PBEsol gives ScTaO4 in P21/c (remark: without LO-TO splitting) a highest optical phonon frequency at Γ of 853 1/cm. rVV10 gives monoclinic NO2 in P21/c (at 2 GPa) (remark: without LO-TO splitting) a highest optical phonon frequency at Γ of 1687 1/cm. As measured, NO2 (Im-3) at ambient pressure has a highest zone-centre phonon of 1724 cm⁻¹ (Raman). vdW-DF2 predicts that PtRh2Cd in Cmmm (remark: without LO-TO splitting) has a highest optical phonon frequency at Γ of 199 1/cm. PBEsol predicts that Sr2BiI in R-3m (remark: without LO-TO splitting) has a highest optical phonon frequency at Γ of 131 1/cm. r2SCAN gives SrCaPd2O6 in Amm2 (remark: without LO-TO splitting) a highest optical phonon frequency at Γ of 633 1/cm. PET-OMat-S (machine-learned potential) predicts that CdGa2Se4 in P-42m (at the lattice parameters of MgGa2Se4) (remark: without LO-TO splitting) has a highest optical phonon frequency at Γ of 258 1/cm. Measurements on unstrained CdGa2Se4 (I-4) find a highest zone-centre phonon of 257 cm⁻¹ (single crystal, room-temperature Raman). r2SCAN gives WSTe in F-43m (remark: without LO-TO splitting) a highest optical phonon frequency at Γ of 421 1/cm. r2SCAN predicts that Sc2ZnSnO6 in R3 (remark: without LO-TO splitting) has a highest optical phonon frequency at Γ of 650 1/cm.